## tetragonal Au9AlSn2 (P4/mmm)
GGA-PBEsol results
N(E) within ~0.4 eV of EF: 0.343 states/eV per atom

## Ag3GeS4 (Pmn21), -1% uniaxial strain along [001]
GGA-PBEsol results
N(E) within ~0.4 eV of EF: 0.565 states/eV per atom
strain energy: 0.483 meV/atom
axial stress under uniaxial loading (tensile positive): -0.681 GPa

## tetragonal NbSn4 (I-42m), constrained to the VSn4 lattice
r²SCAN results
N(E) within ~0.4 eV of EF: 0.644 states/eV per atom

## cubic Ta3TiMn8W4 (Pm-3m)
r²SCAN results
N(E) within ~0.4 eV of EF: 0.617 states/eV per atom

## orthorhombic ZrAgSb (Pnma)
GGA-PBEsol results
N(E) within ~0.4 eV of EF: 0.456 states/eV per atom

## monoclinic FeNi2Se4 (C2/m), magnetic configuration: parallel
OFR2 results
N(E) within ~0.4 eV of EF: 0.716 states/eV per atom
spin polarization near EF: -15.25 %
largest atomic spin magnetic moment: 0.800 μB

## Ni5B2 (Cmmm), no spin
GGA-PBEsol results
N(E) within ~0.4 eV of EF: 0.995 states/eV per atom
energy with respect to the ferromagnetically initialized state: 1.88 meV per Ni atom

## trigonal Zr3NbGa2C2 (P-3m1), P-3m1 ordered phase, 0% dissimilar pairs
GGA-PBEsol results
N(E) within ~0.4 eV of EF: 0.405 states/eV per atom
total energy with respect to the P3m1-ordered phase: 9.407 meV/atom

## monoclinic Ag2SbF8 (C2/m)
DFT-LDA results
N(E) within ~0.4 eV of EF: 0.277 states/eV per atom

## L12 Ni3In, spin-unpolarized
TPSS results
N(E) within ~0.4 eV of EF: 1.261 states/eV per atom

## Pt5Al3 (Pbam)
GGA-PBEsol results
N(E) within ~0.4 eV of EF: 0.287 states/eV per atom
G_Hill: 74.70 GPa
modulus of elasticity (Hill average): 201.7 GPa
Poisson's ratio (Voigt–Reuss–Hill average): 0.350
longitudinal acoustic velocity (polycrystalline average): 4.609 km s⁻¹
transverse elastic wave velocity in the polycrystal: 2.214 km s⁻¹

## tetragonal UPd2Ge2 (I4/mmm)
BEEF-vdW results
N(E) within ~0.4 eV of EF: 1.371 states/eV per atom
largest atomic spin magnetic moment: 2.487 μB
measured: ordered moment = 1.97 μB (powder, for U, 4.2 K, neutron diffraction)

## tetragonal SrMg2Ir4Si4 (I-42m), uniaxial strain ε = -1% along [100]
SCAN results
N(E) within ~0.4 eV of EF: 0.386 states/eV per atom

## monoclinic TcPdO4 (P2_1/c), constrained to the MnPdO4 lattice
r²SCAN results
remark: doubtful: a missing or small moment may come from starting with too little spin, or none
N(E) within ~0.4 eV of EF: 0.410 states/eV per atom

## orthorhombic MoCu (Pnma)
DFT-LDA results
N(E) within ~0.4 eV of EF: 0.692 states/eV per atom

## hexagonal Hf4AlC3 (P6_3/mmc), ε_biax = +1% in the (11-20) plane
DFT-LDA results
N(E) within ~0.4 eV of EF: 0.234 states/eV per atom

## rhombohedral Pt4Ni3 (R3), in the ferromagnetic phase
GGA-PBEsol results
N(E) within ~0.4 eV of EF: 1.503 states/eV per atom
spin polarization near EF: -35.21 %
largest atomic spin magnetic moment: 0.700 μB

## monoclinic Y4ZnPdAu2Al8 (Cm), uniaxial strain ε = +3% along [001]
r²SCAN results
N(E) within ~0.4 eV of EF: 0.346 states/eV per atom
strain energy: 7.876 meV/atom
axial stress under uniaxial loading (tensile positive): 4.312 GPa

## tetragonal La3V2O7 (I4/mmm)
HSE results
remark: not the ground state
N(E) within ~0.4 eV of EF: 0.107 states/eV per atom
spin polarization near EF: 65.33 %

## trigonal TiVSn2S8 (P-3m1), under biaxial strain of -3.6% in the (0001) plane, other dimensions fixed
DFT-LDA results
N(E) within ~0.4 eV of EF: 0.306 states/eV per atom
spin polarization near EF: 39.58 %
largest atomic spin magnetic moment: 0.990 μB

## Si (Cmcm)
rev-vdW-DF2 results
remark: doubtful
N(E) within ~0.4 eV of EF: 0.395 states/eV per atom

## Zr2TiCo2Si3 (Cmc21), -1% biaxial strain in the (001) plane
GGA-PBEsol results
N(E) within ~0.4 eV of EF: 0.776 states/eV per atom
strain energy: 3.410 meV/atom
average in-plane stress (tensile positive): -3.701 GPa

## trigonal NbMoS4 (P-3m1)
GGA-PBEsol results
N(E) within ~0.4 eV of EF: 0.369 states/eV per atom

## tetragonal VAu6Ni (P4/mmm)
WC results
N(E) within ~0.4 eV of EF: 1.027 states/eV per atom
largest atomic spin magnetic moment: 2.591 μB